First-principles data

MnAl in Pm-3m, on the lattice of MnZn; RPBE; largest spin moment on one atom 2.770 μB; vs lab value: unstrained MnAl (τ, P4/mmm): ordered moment 1.94 μB (for Mn)
ferroelectric CsH2PO4, -2.4% (001) biaxial strain; DFT-PBEsol; energy relative to the unstrained cell 4.292 meV/atom; mean in-plane stress, positive in tension -1.795 GPa
PtGe in P2_13, #198; LAK; density of states within about 0.2 eV of the Fermi level 0.300 states/eV per atom
MgCdPbGeO6 in R3; mBJ; hole mass (harmonic mean over directions) 2.007 m_e
TaVO5 in Cmmm, #65, fixed TaNbO5 cell; DFT-r2SCAN; mean distance to the nearest neighbour 1.887 Å; mean distance from the V site to its 5 nearest neighbours 1.887 Å
CsKGe2Cl6 in P4/mmm, #123; MACE-MPA-0 (machine-learned potential) (remark: without LO-TO splitting); top optical phonon 268 cm-1
δ-TiH2 in Fm-3m, +1.2% uniaxial strain along [111]; DFT-r2SCAN; lowest optical phonon at the zone centre (negative if imaginary) 1065 cm⁻¹
LaFe4As12 in Im-3, #204, fixed LaFe4P12 cell; DFT-PBE; mean distance to the nearest neighbour 2.263 Å; mean distance from the As site to its 4 nearest neighbours 2.326 Å
PbSi4C5 in P3m1; GFN1-xTB (tight binding); theoretical band gap 1.90 eV
Ga4Se3S, sheet; PET-MAD-S 1.6 (machine-learned potential); energy of formation -0.70 eV/atom
PtAuSn8 in C222, #21, -1.2% (010) biaxial strain; DFT-PBE; volume 25.4 Å³/atom
ordered HgS0.6Se0.4 in R3m, #160, +1% (0001) biaxial strain; DFT-PBEsol; volume 27.1 Å³/atom
Al2TaNbO8 in Cm, #8; PET-MAD-S 1.6 (machine-learned potential); volume 11.8 Å³/atom
Th2Sb2SeS in P2_1/m, #11, under an applied pressure of 3 GPa; DFT-PBEsol; density of states within about 0.4 eV of the Fermi level 0.550 states/eV per atom
Ga3As2Sb in P2/m, #10; r2SCAN+D3(BJ) (remark: doubtful: it includes the strain energy of another functional's geometry); energy of formation 0.00 eV/atom
TiO2-II in Pbcn, #60, -0.8% axial strain in the [001] direction; DFT-PBE; energy relative to the unstrained cell 0.575 meV/atom; uniaxial stress, positive in tension -2.015 GPa
Sb2SeTe2, 2D form; DFT-HSE06; theoretical band gap 0.96 eV
Ba2ZrTiO6 in Fm-3m, #225, +1.5% (001) biaxial strain; PET-OMat-S (machine-learned potential); energy relative to the unstrained cell 5.801 meV/atom; mean in-plane stress, positive in tension 4.279 GPa
Nd2NiO4 in Fmmm, #69; MACE-MPA-0 (machine-learned potential); volume 13.0 Å³/atom; vs lab value: Nd2NiO4 (Cmce): volume 12.98 Å³/atom (diffraction)
InAlN2 in Cm, +3.6% uniaxial strain along [010]; DFT-r2SCAN; lattice constant a 12.08 Å; lattice constant b 3.425 Å; lattice constant c 7.841 Å; density 5.406 g/cm³; mean distance to the nearest neighbour 1.961 Å; shortest distance from Al to its first shell of neighbours 1.874 Å
RuMnGa2 in P4/mmm, at 6 GPa; PET-OMat-S (machine-learned potential); volume 13.4 Å³/atom
TiTaNb2Ru4 in Amm2, #38, under an applied pressure of 4 GPa; DFT-PBEsol; density of states within about 0.2 eV of the Fermi level 0.915 states/eV per atom
BiVAs2Cl2 in Pm, #6, fixed LuVAs2Cl2 cell; PBE+D3(BJ); density of states within about 0.2 eV of the Fermi level 0.577 states/eV per atom; spin polarisation near the Fermi level 23.49 %; largest spin moment on one atom 1.666 μB
MoSSe in P-6m2, #187, +0.75% (0001) biaxial strain; GFN1-xTB (tight binding) (remark: doubtful: it relaxed to a cell whose proportions differ from the given one's by over 8%); lowest optical phonon at the zone centre (negative if imaginary) 17.32 cm⁻¹